Simulation summary

compound; symmetry; functional; remark; highest zone-center phonon [cm-1]; measured
scheelite zirconium germanate; -; PBE0; without LO-TO splitting; 809; highest zone-centre phonon 802 cm⁻¹ (powder, Raman spectroscopy)
double perovskite Ba2YSbO6; Fm-3m; HSE06; without LO-TO splitting; 773; -
BeTe; F-43m; HSE06; without LO-TO splitting; 471; BeTe (F-43m): highest zone-centre phonon 461 cm⁻¹ (film, Raman scattering)
hexagonal ScK3Si2O7; P63/mmc, hexagonal; PBE0; without LO-TO splitting; 1091; -
orthorhombic SnHfO4; Cmmm, orthorhombic; r2SCAN; without LO-TO splitting; 778; -
monoclinic Na2TiNbSi2O12P; Cc, monoclinic; PBE0; without LO-TO splitting; 1216; -
CuCo2SiO5; C2/m; r2SCAN+U; without LO-TO splitting; 948; -
orthorhombic lithium indium diselenide; Pna21, orthorhombic; r2SCANh; without LO-TO splitting; 346; -
kesterite ZnAg2GeS4; -; r2SCANh; without LO-TO splitting; 383; -
triclinic bismuth nickelate; -; r2SCAN+U; without LO-TO splitting; 559; -
cubic Mo2CaO4; Fd-3m, cubic; r2SCAN+U; without LO-TO splitting; 582; -
orthorhombic SnTiO4; Cmmm, orthorhombic; HSE06; without LO-TO splitting; 800; -
orthorhombic Ga6La4O15; Ima2, orthorhombic; r2SCAN; without LO-TO splitting; 756; -
orthorhombic barium metatantalate; Pbam, orthorhombic; r2SCANh; without LO-TO splitting; 852; -
orthorhombic magnesium orthosilicate; Cmc21, orthorhombic; r2SCAN0; without LO-TO splitting; 933; Mg2SiO4 (spinel, Fd-3m): highest zone-centre phonon 837 cm⁻¹ (powder, micro-Raman)
X2-scandium oxyorthosilicate; C2/c, monoclinic; r2SCANh; without LO-TO splitting; 1030; -
monoclinic Zn3PBr2Cl; Pm, monoclinic; HSEsol; without LO-TO splitting; 410; -
tetragonal Hf3Ba4O10; I4/mmm, tetragonal; PBE0; without LO-TO splitting; 716; -
CoTa2O6; P42/mnm; r2SCAN+U; without LO-TO splitting; 888; -
monoclinic Ti3Pb2O8; C2/m, monoclinic; r2SCAN; without LO-TO splitting; 681; -
Mg2NiTa2O8; C2/c; r2SCAN+U; without LO-TO splitting; 865; -
NaV3O7; C2; r2SCAN+U; without LO-TO splitting; 890; -
orthorhombic strontium thiogallate; Fddd, orthorhombic; r2SCANh; without LO-TO splitting; 415; -
monoclinic MgSrB2O5; P21/c, monoclinic; r2SCAN; without LO-TO splitting; 1440; -
BN; F-43m; r2SCAN; without LO-TO splitting; 1041; highest zone-centre phonon 1054 cm⁻¹
orthorhombic Mg2BaSe3; Immm, orthorhombic; r2SCAN+rVV10; without LO-TO splitting; 288; -
manganese titanate-II; -; r2SCAN+U; without LO-TO splitting; 773; MnTiO3 (ilmenite, R-3): highest zone-centre phonon 684 cm⁻¹ (ceramic, 300 K, Raman spectroscopy)
cubic Sc2MgO4; Fd-3m, cubic; r2SCAN; without LO-TO splitting; 629; -
Mg3Sn2O7; Cmc21; r2SCANh; without LO-TO splitting; 727; -
rhombohedral Ga2SrAs2O7; R32, rhombohedral; HSE06; without LO-TO splitting; 958; -
monoclinic MoScO4; P2/c, monoclinic; r2SCAN; without LO-TO splitting; 804; -
monoclinic V4CoNiO12; C2, monoclinic; r2SCAN+U; without LO-TO splitting; 969; -